Relaxed structures from a DFT study of SiGe (F-43m) with Mg on 6.25% of the Si sites (1.5×10²¹ cm⁻³); ordered alloy, periodic array of neutral dopants, at the undoped r2SCAN lattice

They can include metastable forms, forms that only their symmetry keeps from distorting, and reference structures, such as a clean host or a free molecule. Many lattices were held, and may come from another functional.

A doped cell (Ge16MgSi15, net moment 0.9 μB), relaxed in r2SCAN on the undoped crystal's lattice:
{"group": "I-43m", "cell": {"a": 11.094}, "sites": [["Ge", "8c", 0.1328, 0.1328, 0.8672], ["Ge", "24g", 0.1235, 0.1235, 0.3744], ["Mg", "2a", 0, 0, 0], ["Si", "6b", 0, 0, 0.5], ["Si", "24g", 0.0011, 0.2517, 0.7483]]}
